First-principles data

| compound | symmetry | system | experimental value | method | remark | result |
|---|---|---|---|---|---|---|
| MgHfN2 | I41/amd | - | - | r2SCAN, without spin-orbit coupling, over all directions | - | conduction-band effective mass 0.28 m₀ |
| MgScCrS4 | Imma | - | - | Boltzmann equation in r2SCAN | - | fraction of the phonon thermal conductivity carried by interband tunneling at 300 K (r2SCAN BTE) 2.01 %; average frequency-normalised phonon broadening at 300 K at the r2SCAN level 0.8 % |
| (103) Ag2HgGeSe4 surface | I-42m | - | - | DFT (r2SCAN) | - | surface energy 0.30 J/m² |
| Be2SeS | P-4m2 | - | - | hybrid DFT (HSE06) | - | calculated Eg 3.38 eV |
| catangasite (Ca3Ga3TaSi2O14) | P321 | - | volume 12.35 Å³/atom (diffraction) | hybrid DFT (HSE06) | - | mean atomic volume 12.4 Å3/atom |
| Mg3ZnS4 | P-43m | temperature: 600 | - | DFT (r2SCAN) | - | c-axis κ_lat at 600 K from first-principles Boltzmann transport (r²SCAN) 7.98 W/(m·K) |
| silicon monoselenide (SiSe) | Cmcm | - | - | r2SCAN+D4 | - | mean atomic volume 24.7 Å3/atom |
| Sc2GeTe4 | C2/m | - | - | r2SCAN with the gap of HSE06, with independent particles | - | Im(ñ) of the film at 193 nm 1.66; n_film(193 nm) 1.14 |
| Ti4SnC3 | P63/mmc | - | - | DFT (r2SCAN) | - | formation energy from the elements -0.91 eV per atom |
| Fe3CrV4O16 | C2 | - | - | r2SCAN+U | - | bulk modulus K 151 GPa |
| CuHg2BSe4 | I-42m | - | - | DFT (r2SCAN) | - | mean atomic volume 22.7 Å3/atom |
| Aurivillius-phase calcium bismuth tantalate | Cmc21 | - | - | r2SCAN with the gap of HSE06, with independent particles | - | n_max at 450 nm 2.34 |
| KTlSiSe3 | C2/m | - | - | r2SCAN+rVV10 | - | splitting between the lowest and next conduction bands at the conduction band minimum 1.34 eV; minimum splitting between the top two valence bands near the VBM 0.12 eV; hole effective mass in the lightest direction 0.52 m₀; mh* along the heaviest direction 3.45 m₀; magnitude of the exchange splitting of the valence band edge 0.00 eV; splitting between the top two valence bands at the VBM 0.31 eV |
| (010) Zr3AlN surface | Cmcm | - | - | DFT (r2SCAN) | - | surface energy 2.05 J/m² |
| BaMn2Ru4O11 | C2/c | - | - | hybrid DFT (HSE06) | - | calculated smallest valence-to-conduction band separation at the same k-point 0.23 eV |
| Cu3GeS4 | I-42m | - | Cu3GeS4 (C2/c): volume 28.57 Å³/atom (296 K, diffraction) | DFT (r2SCAN) | - | mean atomic volume 18.0 Å3/atom |
| Ag2CdSnTe4 | I-42m | - | - | a learned potential, harmonic, on a structure that the potential relaxed and DFT didn't | - | minimum optical mode frequency at Γ from a machine-learning force field (MLFF, imaginary modes negative) 24 cm⁻¹; maximum phonon frequency at Γ from a machine-learned interatomic potential (no NAC) 193 cm⁻¹; MLIP-predicted frequency of the softest cell-doubling mode (negative for an unstable mode) 16 cm⁻¹; largest imaginary phonon frequency from a machine-learning potential (given as negative, 0 if none) 0 cm⁻¹; maximum phonon frequency (machine-learning potential) 200 cm⁻¹; average phonon frequency from a machine-learning interatomic potential 104 cm⁻¹ |
| CaPdIn | Pnma | - | - | r2SCAN, for the best-conducting or the mean polarisation | above a zero of ε1 at 6.26 eV that is too damped to count | lowest plasmon energy for the most conductive or the average polarisation 10.76 eV |
| Pd5Te6 | C2/m | - | - | r2SCAN+rVV10 | - | formation energy from the elements -0.28 eV per atom |
| delta′-Ti2N | I41/amd | - | - | DFT (r2SCAN) | - | ratio of the two largest principal plasma energies (smaller/larger) 1; flat-surface absorptance averaged over the solar spectrum 43 %; daylight transmittance at a film thickness of 10 nm 23 %; plasmonic quality factor −ε1/ε2 at 633 nm 0.01; reflectance R at λ = 633 nm 54 %; reflectivity difference ΔR between polarisations at λ = 633 nm 5 points |
| SmTi4N6 | C2/m | - | - | DFT (r2SCAN) | - | crystallographic density Dx 5.61 g/cm³; ΔE vs. competing phases 248 meV/atom; DOS at the Fermi level 0.22 per eV per atom |
| ScPtGe | Pnma | - | - | r2SCAN+rVV10 | - | crystallographic density Dx 10.07 g/cm³; ΔE vs. competing phases -87 meV/atom; cohesive energy of the solid 5.95 eV per atom; DOS at the Fermi level 0.36 per eV per atom |
| Mg3SeS2 | Cc | - | - | DFT (r2SCAN) | - | LTC in the direction of easiest heat flow at 300 K from the phonon Boltzmann equation at the r2SCAN level 14.72 W/(m·K) |
| Na2ZnGeO4 | Pc | - | - | r2SCAN+rVV10 | - | net magnetization 0.00 μ_B/atom |